Simulation summary

[PBE+D3(BJ)] PtO2 (space group P63mc), -3% uniaxial strain along [1-100]: lattice parameter a = 3.081 Å, lattice parameter c = 8.547 Å, crystallographic density D_x = 10.54 g cm⁻³, mean distance to the closest neighbouring atom = 2.028 Å, distance from platinum to the closest atom in its first coordination shell = 2.028 Å, maximum distance from Pt to its first-shell neighbors = 2.044 Å [experiment: unstrained PtO2 (P63mc): a = 3.1, c = 8.32 Å (powder); unstrained PtO2 (phase not stated): density = 10200 kg/m³ (298 K)]
[PBE+D3(BJ)] ReMo3S8 (space group P-6m2), -3% biaxial strain in the (0001) plane: out-of-plane strain normal to (0001) = 1.843 %
[Stillinger-Weber (force field)] Zn3SSeTe (space group P3m1): atomic volume = 23.8 Å3/atom
[r²SCAN] Ti4Si3Ge (space group P2/m), +1.5% uniaxial strain along [100]: average DOS within approximately ±0.2 eV of the Fermi level = 0.510 states/eV per atom
[GGA-PBEsol] AlNbTiC (space group P-3m1), -1.2% uniaxial strain along [1-100]: elastic strain energy = 1.972 meV per atom, applied uniaxial stress (σ > 0 for tension) = -3.667 GPa
[GGA-PBEsol] Sn3SiGe4 (space group P3m1), -2.4% biaxial strain in the (11-20) plane: atomic volume = 25.8 Å3/atom
[GGA-PBEsol] Al2YLaO6 (space group R32), -1% biaxial strain in the (10-10) plane (remark: doubtful: the cells may differ in a second way, such as a distortion that only some of them made, so their differences needn't come from the stated change): hole conductivity effective mass (directional harmonic mean) = 0.989 m0, elastic strain energy = 1.875 meV per atom
[PET-OMAD-S (machine-learned potential)] Ga2In2N3Sb (space group Amm2) (remark: without LO-TO splitting): highest phonon wavenumber at q = 0 (without LO–TO splitting) = 537 cm-1
[DFT-LDA] GeSi4C5 (space group R3m), -1.5% biaxial strain in the (0001) plane: electron effective mass = 0.32 m0
[rev-vdW-DF2] NiPS3 (space group C2/m), +1% biaxial strain in the (001) plane, other dimensions held: theoretical min. direct gap = 0.633 eV [experiment: unstrained NiPS3 (C2/m): band gap = 1.6 eV]
[EAM (force field)] Ni2Pd3CoFe2 (space group Pmmm), -1.5% biaxial strain in the (100) plane: elastic strain energy = 2.309 meV per atom, mean in-plane stress (negative in compression) = -2.054 GPa
[LAK] InAg3 (space group Cmmm) (remark: doubtful: it includes the strain energy of another functional's geometry): E − E(Cm) = 42.19 meV per atom
[SCC-DFTB (tight binding)] BC8 Si, -1.5% biaxial strain in the (001) plane: elastic strain energy = 5.854 meV per atom, mean in-plane stress (negative in compression) = -3.453 GPa
[PBE+U] ZnMgAsCl, ultrathin sheet (remark: doubtful): electron affinity = 3.88 eV
[DFT-LDA] TiBi2HgO6 (space group P4mm): hole conductivity effective mass (directional harmonic mean) = 1.014 m0
[rVV10] Al2ScInN4 (space group P3m1), +2% biaxial strain in the (10-10) plane: electron effective mass = 0.26 m0